hybrid DFT (HSE06) gives Mg$_2$CdS$_2$Te (Cmc2$_1$) (under biaxial strain of +1.5% in the (001) plane) a calculated E$_g$ (direct) of 3.075 eV, a ΔE vs. the undeformed cell of 3.025 meV atom⁻¹ and an average in-plane normal stress (+ tensile, − compressive) of 1.252 GPa.
evGW@r2SCAN predicts that Ge$_2$S$_3$H$_2$ (R$\bar{3}$) (under biaxial strain of -0.75% in the (0001) plane) has a calculated E$_g$ (direct) of 5.322 eV.
hybrid DFT (HSE06) predicts that Zr$_2$SnS$_2$Se$_4$ (P3m1) has a calculated E$_g$ (direct) of 1.671 eV.
hybrid DFT (HSE06) gives GeSi$_3$ (Pmmn) a calculated E$_g$ (direct) of 1.316 eV.
hybrid DFT (HSE06) predicts that Ba$_2$Bi$_2$O$_5$ (P2$_1$/c) (uniaxially strained by +0.75% along [010]) has a calculated E$_g$ (direct) of 3.015 eV.
LDA+U gives Bi4Ti3O12 (I4/mmm) a calculated E$_g$ (direct) of 2.200 eV.
HSE06+D3 gives Al2H2FBr3 (P3m1) a calculated E$_g$ (direct) of 3.631 eV.
r2SCAN+SOC predicts that TiSn$_4$C$_5$ (P3m1) has a calculated E$_g$ (direct) of 1.724 eV.
hybrid DFT (HSE06) gives chalcopyrite MgSiAs2 (I-42d) a calculated E$_g$ (direct) of 1.842 eV. In the lab, it shows an optical gap of 1.83 eV (at an unstated temperature).
r2SCAN0 gives Nb$_2$Co$_2$GaSb (I$\bar{4}$2d) a calculated E$_g$ (direct) of 2.041 eV.
HSE12s gives Pb$_5$SnS$_6$ (P2/m) a calculated E$_g$ (direct) of 0.406 eV.
TASK predicts that BaBi$_2$O$_6$ (P$\bar{3}$1m) has a calculated E$_g$ (direct) of 2.455 eV. As measured, it has an optical gap of 1.93 eV (diffuse reflectance).
hybrid DFT (HSE06) gives CdHfN$_2$ (I4$_1$/amd) a calculated E$_g$ (direct) of 2.774 eV and a median photon energy of the optical transitions of 6.266 eV.
DFT (LDA) gives MgCd3SeSTe2 (Cm) a calculated E$_g$ (direct) of 0.605 eV.
rVV10 predicts that C$_5$H$_3$ClN$_2$O$_2$ (P1) (at 4 GPa) has a calculated E$_g$ (direct) of 2.305 eV.
DFT (PBEsol) predicts that RbCdCO$_3$F (P$\bar{6}$m2) has a calculated E$_g$ (direct) of 1.665 eV. In experiments on RbCdCO3F (P-6m2), the optical gap is 5.05 eV (powder, diffuse reflectance).
HSEsol gives CTe$_2$ (Pbcn) (under biaxial strain of -1.6% in the (001) plane) a calculated E$_g$ (direct) of 1.423 eV and a direction-averaged hole mass m$_h$ (harmonic mean) of 0.429 m₀.
TASK predicts that C7H4NiO2S7 (C2/c) has a calculated E$_g$ (direct) of 0.772 eV.
PBE0-1/3 gives Cu$_2$GaAsSe$_4$ (I$\bar{4}$) a calculated E$_g$ (direct) of 2.607 eV and a median photon energy of the optical transitions of 4.908 eV.
N12 predicts that K4AuCuAsP (Cm) (at 1 GPa) has a calculated E$_g$ (direct) of 1.226 eV.
hybrid DFT (HSE06) predicts that Ge$_2$Sb$_4$SeTe$_7$ (Pm) ([010]–[001] shear strain: +1.12%) has a calculated E$_g$ (direct) of 0.387 eV.
DFT (PBEsol) gives La$_3$CuHfSe$_7$ (P6$_3$) (remark: doubtful: it relaxed to a cell whose proportions differ from the given one's by over 8%) a calculated E$_g$ (direct) of 1.610 eV.
PBEsol+D3 predicts that Na$_4$AuI$_2$Cl (P$\bar{1}$) has a calculated E$_g$ (direct) of 2.186 eV.
SCAN0 gives BaZn$_2$Si$_2$O$_7$ (Cmcm) a calculated E$_g$ (direct) of 6.402 eV and a median photon energy of the optical transitions of 14.53 eV.